## GaSb with 20% GaAs, doped with 10^19.2 cm⁻³ Zn, grown at 550 °C with anion share 0.42
r2SCAN results
remark: an upper limit
log₁₀(compensating charge density/cm⁻³): 12

## BPt$_2$(10$\bar{1}$0) surface (space group P6$_3$/mmc)
PET-MAD, on a structure that it relaxed and DFT didn't results
adsorption energy of atomic carbon with the structure optimized and evaluated by a machine-learning potential: 3.76 eV
MLIP adsorption energy of CH$_3$ (MLIP-relaxed structure): 0.32 eV
ΔE$_{ads}$(C) − ΔE$_{ads}$(CH$_3$) (MLIP energies, MLIP-relaxed geometry): 3.44 eV

## IrNd$_2$Ni$_3$P$_4$ (space group P$\bar{4}$m2)
r²SCAN results
ΔH$_f$: -1.01 eV atom⁻¹

## BiCdSe2Br (space group Pnma)
HSE06+D3 results
computed VBM–CBM gap: 2.29 eV

## B$_4$HfIr$_3$ (space group P6$_3$/m)
r²SCAN results
cell volume per atom: 10.9 Å^3/atom
observed: volume 10.75 Å³/atom (diffraction)

## F$_6$MgSi (space group R$\bar{3}$)
r²SCAN results
ΔH$_f$: -3.61 eV atom⁻¹

## Nd4CdS5F4 (space group P4/nmm)
r²SCAN results
remark: 4f levels left out
computed VBM–CBM gap: 0.91 eV

## AsBi(11$\bar{2}$0) surface (space group R3m)
r2SCAN+rVV10 results
E$_{surf}$: 0.67 J/m2

## Pt3P2 (space group R-3m)
r²SCAN results
density: 12.29 g/cm³
atomisation energy per atom: 5.01 eV atom⁻¹
Fermi-level density of states: 0.604 per eV per atom

## AlO$_3$Sc perovskite
r²SCAN results
density: 4.29 g/cm³
energy relative to competing phases: 14 meV/atom
atomisation energy per atom: 6.80 eV atom⁻¹
observed: density 4.28 g/cm³ (perovskite)

## PtTc$_6$W (space group Fm$\bar{3}$m)
r2SCAN+rVV10 results
density: 13.91 g/cm³
energy relative to competing phases: 161 meV/atom
atomisation energy per atom: 6.80 eV atom⁻¹
Fermi-level density of states: 0.98 per eV per atom

## LaYReRu3 (space group P-3m1)
PBE results
ΔH$_f$: -0.17 eV atom⁻¹